We ran DFT-PBEsol on trigonal C4 Si3 Sn1 (P3m1, trigonal) and found that its a-axis lattice constant is 3.197 Å and its c-axis lattice parameter is 10.55 Å.
When the (11-20) surface of YGa2 (P6/mmm) (10.6 Å film) is calculated with DFT-PBE, the near-Fermi-level density of states (DOS, window half-width ≈ 0.2 eV) is 0.702 states/eV per atom.
We ran DFT-PBEsol on hexagonal Ba1 Si2 (P6/mmm, hexagonal) and found that its a-axis lattice constant is 4.091 Å, its c-axis lattice parameter is 5.003 Å, its mass density is 4.431 g/cm³, its mean nearest-neighbor separation is 2.721 Å and its shortest interatomic contact is 2.362 Å. Experimentally, it has a = 4.39, c = 4.83 Å (diffraction). Experimentally, Ba1 Si2 (orthorhombic Ba1 Si2 type, Pnma) has a density of 3.68 g/cm³.
We ran rSCAN on SiGe (Amm2) (under -1.2% of biaxial strain in the (100) plane ({110} on the underlying cubic axes)) and found that its calculated maximum gap around the Fermi energy is 0.581 eV and its calculated E_LUMO − E_HOMO is 0.581 eV. As measured, Si0.5Ge0.5 (alloy, amorphous) has an optical gap of 1.43 eV (film, hydrogenated a-Si,Ge:H, about 50 at.% Ge, magnetron sputtered, Tauc plot).
When trigonal Ag3 C2 Na1 O6 (P-3m1, trigonal) is calculated with MACE-MPA-0+D3(BJ) (machine-learned potential), the GH is 7.24 GPa, the modulus of elasticity (Hill average) is 20.86 GPa, the max. Γ phonon freq. (computed cell) is 1378 cm^-1 and the Poisson's ratio νH in the Hill approximation is 0.440.
We ran DFT (LDA) on rock-salt HfN and found that its near-Fermi-level density of states (DOS, window half-width ≈ 0.2 eV) is 0.294 states/eV per atom and its average vF is 11.20 10⁵ m/s.
We ran HSE06@PBE on the (11-20) surface of ferroelectric LiTaO3 (R3c) (10.4 Å film) and found that its calculated Eg is 5.27 eV. When bulk LiTaO3 (R3c) is measured, the band gap is 4.8 eV (powder, UV-vis diffuse reflectance).
When a neutral Pd-on-Si antisite (site 3 of 4) in Pt3PdSi4 (Pm) (32-atom cell) is calculated with DFT-r2SCAN, the mean outward relaxation of the nearest neighbours around the defect is 0.068 Å and the maximum host-atom displacement is 0.312 Å.
We ran DFT-PBE on rhombohedral In2 P1 Sb1 (R-3m, rhombohedral) (remark: without LO-TO splitting) and found that its highest-frequency Γ mode without LO–TO splitting is 165 cm^-1.
When the (11-20) surface of Pb2SSe (R-3m) (8.6 Å film) is calculated with DFT-PBE, the E_vac − E_CBM is 3.43 eV.
We ran PBE0@PBE on a sheet of CdPbO2 (P4mm) (2 layers) and found that its calculated Eg is 3.23 eV.
When the (11-20) facet of AlB2-type ZrB2 (P6/mmm, hexagonal) (film 6.3 angstroms in thickness) is calculated with DFT-r2SCAN, the WF is 3.96 eV. In the lab, ZrB2 (P6/mmm) shows a work function of 3.7 eV (probably effective work function, thermionic emission).